First-principles data

Experimentally, GeTe0.25Se0.75 (alloy, P63mc) has a bulk modulus of 20 GPa (synchrotron powder XRD in a diamond anvil cell). At the rev-vdW-DF2 level, ordered GeTe0.25Se0.75 (space group Pm-3m) shows a bulk modulus of 58 GPa.
According to SevenNet-l3i5 (machine-learned potential), SrCaSeS3 (space group Aem2) has a bulk modulus of 44 GPa.
At the r²SCAN level, ScAl4As3Se3 (space group Pmm2) shows a bulk modulus of 47 GPa.
As measured, ZnGeP2 (I-42d) has a bulk modulus of 79 GPa (energy-dispersive x-ray diffraction in a diamond anvil cell). According to PBEsol, zinc germanium phosphide (ZnGeP2) (space group C2) has a bulk modulus of 84 GPa.
At the MACE-MPA-0 (machine-learned potential) level, ordered Hf0.5Zr0.5Cu3 (space group R-3) shows a bulk modulus of 132 GPa.
According to MACE-MPA-0 (machine-learned potential), Fe2CrCSn (space group P4/mmm) has a bulk modulus of 157 GPa.
At the PET-OMAD-S (machine-learned potential) level, Y5GeTe4 (space group I4/m) shows a bulk modulus of 66 GPa.
According to PBEsol, ScTiNi (space group P-62m) has a bulk modulus of 117 GPa.
According to PBEsol, LuAlH6 (space group Fm-3m) has a bulk modulus of 48 GPa.
At the MEAM (force field) level, CoCu2 (space group P2/m) shows a bulk modulus of 165 GPa.
At the PBEsol level, Rb4GaI5 (space group I4) shows a bulk modulus of 12 GPa.
At the PET-OMat-S (machine-learned potential) level, Zr4NiPtGe2Si2 (space group Cm) shows a bulk modulus of 149 GPa.
According to PBEsol, SrPdZn (space group Pnma) has a bulk modulus of 62 GPa.
At the r²SCAN level, ZrPtNi2Pd2 (space group Imm2) shows a bulk modulus of 206 GPa.
According to PBEsol, MgHgGePbP4 (space group I-4) has a bulk modulus of 63 GPa.
At the r²SCAN level, ordered Sr0.5Ca0.5LaAgTe3 (space group Pm) shows a bulk modulus of 38 GPa.
At the PET-MAD-S 1.6 (machine-learned potential) level, Hf4In2BN (space group P-3m1) shows a bulk modulus of 99 GPa.
According to PBEsol, Sc4AgZn (space group P4/mmm) has a bulk modulus of 71 GPa.
At the MEAM (force field) level, Co8Cu (space group I4/mmm) shows a bulk modulus of 190 GPa.
According to EAM (force field), TaMo7 (space group R-3m) has a bulk modulus of 259 GPa.
At the PBEsol level, Ta5Rh (space group P4/mmm) shows a bulk modulus of 225 GPa.
At the PBEsol level, Ni2ZrGe2 (space group I4/mmm) shows a bulk modulus of 165 GPa.
At the PET-OMat-S (machine-learned potential) level, MnFeCo4Ni8 (space group Cm) shows a bulk modulus of 159 GPa.
According to r²SCAN, Si2Ge (space group P43212) has a bulk modulus of 80 GPa.
At the r²SCAN level, SrCaZnN2 (space group I4mm) shows a bulk modulus of 79 GPa.
At the MACE-MPA-0 (machine-learned potential) level, NbNi2 (space group I4/mmm) shows a bulk modulus of 187 GPa.
According to MACE-MPA-0 (machine-learned potential), BaGeAs (space group P-6m2) has a bulk modulus of 44 GPa.
According to PBEsol, BaRhO6I (space group P312) has a bulk modulus of 99 GPa.
According to r²SCAN, MoCu2Ru2Ni3 (space group Pmm2) has a bulk modulus of 233 GPa.
At the PET-OMAD-S (machine-learned potential) level, Nb2W2Mo (space group Fmm2) shows a bulk modulus of 218 GPa.
According to MACE-MPA-0 (machine-learned potential), KRb4AuO2Te (space group P4/mmm) has a bulk modulus of 23 GPa.
According to r²SCAN, YSc5Ga2O2 (space group Amm2) has a bulk modulus of 99 GPa.